DFT results

GaNbO4 (space group P2_12_12, #18)
functional: PBEsol
speed of sound (shear waves, polycrystal): 2.921 km/s
Debye temperature from elastic constants: 444.9 K

La2PdCu (space group Amm2, #38)
functional: HSE06
speed of sound (shear waves, polycrystal): 1.341 km/s
Debye temperature from elastic constants: 152.5 K

ScPdCu2Ni2 (space group Imm2, #44)
functional: HSE06
calculated bandgap energy: 0.0 eV

Ta2Pd (space group P4/nmm, #129)
functional: optB88-vdW
electronic density of states near the Fermi level (within about 0.2 eV): 0.817 states/eV per atom

Sc3InO (space group Pmmm, #47)
functional: optB88-vdW
electronic density of states near the Fermi level (within about 0.2 eV): 0.593 states/eV per atom

MoRuAl (space group I4mm, #107)
functional: r2SCAN
ΔE_f: -0.4 eV/atom

BiPO4 (space group Cmcm, #63), at 4 gigapascals
functional: r2SCAN
remark: without LO-TO splitting
highest Γ-point phonon frequency: 1073 cm^-1
measured: BiPO4 (P21/c) at ambient pressure: highest zone-centre phonon 1076 cm⁻¹ (FTIR of powder)

Cs4AuAgAs2 (space group C2/m, #12)
functional: r2SCAN
remark: doubtful
average ε_∞: 6.272
mean long-wavelength refractive index: 2.504

MnNiO2 (space group Cmmm, #65), at 12 gigapascals
functional: PBEsol
volume per atom: 9 Å3/atom

LiSn2I5 (space group C2, #5), -1% [100] uniaxial strain
functional: r2SCAN
lowest optical phonon frequency at Γ (imaginary shown as negative): 27.42 cm^-1
average ε_∞: 6.879
mean long-wavelength refractive index: 2.623

HfS (space group I4_1md, #109)
functional: AM05
remark: without LO-TO splitting
highest Γ-point phonon frequency: 364 cm^-1

ordered Ta0.5Nb0.5C (space group P-6m2, #187)
functional: rMS-RPBEl
volume per atom: 13 Å3/atom

NbPt2 (space group Immm, #71), biaxially strained by -0.8% in the (001) plane
functional: rVV10
electronic density of states near the Fermi level (within about 0.2 eV): 0.578 states/eV per atom
mean Fermi velocity ⟨v_F⟩: 5.867 10⁵ m/s
E_strain: 2.953 meV/atom
average in-plane stress (tensile positive): -3.487 GPa

NaZr2PTe2 (space group R-3m)
functional: MACE-MPA-0 (machine-learned potential)
bulk modulus B_0: 54 GPa

TlPbGaF6 (space group P3, #143)
functional: r2SCAN
m_e*: 0.70 m₀

MgZrIrAl (space group F-43m, #216)
functional: PET-OMAD-S (machine-learned potential)
bulk modulus B_0: 139 GPa

ZnPd5As (space group P4/mmm, #123)
functional: HSE06
ΔE_f: -0.6 eV/atom

Ta3In (space group P4/mmm, #123)
functional: HISS
lowest optical phonon frequency at Γ (imaginary shown as negative): 116.6 cm^-1

Ba4PtP (space group P2/m, #10)
functional: PBEsol
bulk modulus B_0: 14 GPa

Zr2GaN (space group R-3m, #166)
functional: LDA
ΔE_f: -1.4 eV/atom

Ag2In (space group Cmcm, #63), biaxially strained by -1.5% in the (001) plane
functional: HISS
calculated bandgap energy: 0.0 eV

wurtzite InP (space group P63mc), +0.5% uniaxial strain along [1-100]
functional: r2SCAN
average transverse strain: -0.137 %

Sc3AsS2Se4 (space group Cm, #8), uniaxially strained by +2.25% along [010], zero transverse strain
functional: HSE06+D3(BJ)
calculated minimum direct energy gap: 1.629 eV
E_strain: 4.131 meV/atom
longitudinal stress in uniaxial tension (+) or compression (−): 2.667 GPa

CaMg2In2N4 (space group Cm, #8)
functional: PET-MAD-S 1.6 (machine-learned potential)
ΔE_f: -0.6 eV/atom